Calculated properties

At the hybrid DFT (HSE06) level, Cd$_2$SnO$_4$ [Pbam] shows a unit cell dimension a of 5.562 Å and a lattice constant b of 9.972 Å. As measured, Cd2SnO4 (Pbam) has a = 5.546, b = 9.888, c = 3.193 Å (diffraction, on the paper's own axes).
At the DFT-PBE level, tetragonal CeC$_2$ [I4/mmm] shows a unit cell dimension a of 3.773 Å and a c-axis lattice parameter of 6.315 Å. Measurements on it find a = 3.878, c = 6.488 Å.
At the vdW-DF2 level, L12 ZrRh$_3$ shows a unit cell dimension a of 4.062 Å. As measured, it has a = 3.92 Å (diffraction).
At the r²SCAN+rVV10 level, SiB6 [Pm-3m] shows a unit cell dimension a of 4.126 Å. Measurements on it find a = 4.13 Å (diffraction).
According to B3LYP, orthorhombic perovskite TbScO$_3$ has a unit cell dimension a of 5.754 Å, a lattice constant b of 8.003 Å and a c-axis lattice parameter of 5.477 Å. Experiment gives TbScO3 (Pnma) a = 5.73, b = 7.916, c = 5.464 Å (orthorhombic perovskite, Pnma setting, powder X-ray diffraction, on the paper's own axes).
According to RPBE, α-SnO has a unit cell dimension a of 3.911 Å and a c-axis lattice parameter of 5.768 Å. As measured, SnO (P4/nmm) has a = 3.81 Å (tP4).
According to revPBE, zircon TbVO$_4$ has a unit cell dimension a of 7.287 Å and a c-axis lattice parameter of 6.362 Å. When it is measured, a = 7.177, c = 6.326 Å (powder).
At the vdW-DF3-opt2 level, ZnSO4·7H2O [P212121] shows a unit cell dimension a of 6.677 Å, a lattice constant b of 11.820 Å and a c-axis lattice parameter of 11.946 Å.
At the DFT-PBE level, full-Heusler Mn$_2$VGa shows a unit cell dimension a of 5.815 Å. In the lab, it shows a = 5.895 Å (polycrystal, 295 K, neutron diffraction).
At the DFT-PBEsol level, orthorhombic ZnSb shows a unit cell dimension a of 6.152 Å, a lattice constant b of 7.670 Å and a c-axis lattice parameter of 8.058 Å. When it is measured, a = 6.162 Å (orthorhombic ZnSb, single crystal, 9 K, single-crystal XRD, on the paper's own axes).
At the revPBE+D3 level, RbClO$_3$ [R3m] shows a unit cell dimension a of 6.187 Å and a c-axis lattice parameter of 8.512 Å. In the lab, it shows a = 6.09, c = 8.13 Å (G0_7 type).
At the DFT-PBE level, α-alane (AlH$_3$) shows a unit cell dimension a of 4.486 Å and a c-axis lattice parameter of 11.841 Å. In the lab, it shows a = 4.449, c = 11.804 Å (powder).
According to r²SCAN0, lawsonite (CaAl$_2$Si$_2$O$_7$(OH)$_2$·H$_2$O) [Cmcm] has a unit cell dimension a of 5.790 Å, a lattice constant b of 8.776 Å and a c-axis lattice parameter of 13.068 Å. Experiment gives CaAl2Si2O7(OH)2·H2O (Cmcm) a = 5.852, b = 8.797, c = 13.126 Å (296 K, diffraction, on the paper's own axes).
According to HSEsol, Sr5Nb4O15 [P-3c1] has a unit cell dimension a of 5.610 Å and a c-axis lattice parameter of 22.732 Å. As measured, it has a = 5.666, c = 22.968 Å (293 K, diffraction).
At the SCAN level, pyrite-type SiP2 [Pa-3] shows a unit cell dimension a of 5.708 Å. In experiments on it, a = 5.691 Å (diffraction).
According to OFR2, spinel FeCr2S4 [Fd-3m] has a unit cell dimension a of 9.837 Å. When it is measured, a = 9.998 Å (spinel).
According to DFT-PBE, L21-Ni$_2$TiAl has a unit cell dimension a of 5.900 Å. As measured, it has a = 5.895 Å (Heusler, fully ordered, Guinier X-ray powder diffraction).
According to DFT (r2SCAN), wolframite-type MgWO$_4$ has a unit cell dimension a of 4.685 Å, a lattice constant b of 5.687 Å, a c-axis lattice parameter of 4.923 Å and a unit-cell angle β of 90.50 deg. Experimentally, MgWO4 (P2/c) has a = 4.689, b = 5.675, c = 4.929 Å (on the paper's own axes).
According to revPBE+D3, KGaSnSe$_4$ [I222] has a unit cell dimension a of 6.414 Å, a lattice constant b of 8.022 Å and a c-axis lattice parameter of 8.027 Å.
According to revPBE, Ca$_5$(PO$_4$)$_3$F [P6$_3$/m] has a unit cell dimension a of 9.638 Å and a c-axis lattice parameter of 6.962 Å. When it is measured, a = 9.39, c = 6.88 Å (fluorapatite, single crystal, natural Durango crystal, minor Cl and rare earths).
At the DFT (LDA) level, monazite-type SrSeO$_4$ shows a unit cell dimension a of 6.737 Å, a lattice constant b of 7.211 Å, a c-axis lattice parameter of 8.491 Å and a unit-cell angle β of 127.05 deg. As measured, it has b = 7.34 Å (single crystal, single-crystal X-ray diffraction, on the paper's own axes).
According to RPBE, YBCO-124 (Ba2YCu4O8) has a unit cell dimension a of 3.920 Å, a lattice constant b of 28.130 Å and a c-axis lattice parameter of 3.924 Å. As measured, it has a = 3.869, b = 27.201, c = 3.839 Å (diffraction, on the paper's own axes).
At the SCAN level, BaCuTeF [P4/nmm] shows a unit cell dimension a of 4.396 Å and a c-axis lattice parameter of 9.405 Å. In experiments on it, a = 4.43, c = 9.371 Å (cell quoted from ICSD entry 245624).
According to revPBE+D3, B2CNi2Tm [I4/mmm, no. 139] has a unit cell dimension a of 3.453 Å and a c-axis lattice parameter of 10.401 Å. In the lab, B2CNi2Tm (I4/mmm) shows a = 3.487, c = 10.586 Å (295 K, neutron diffraction).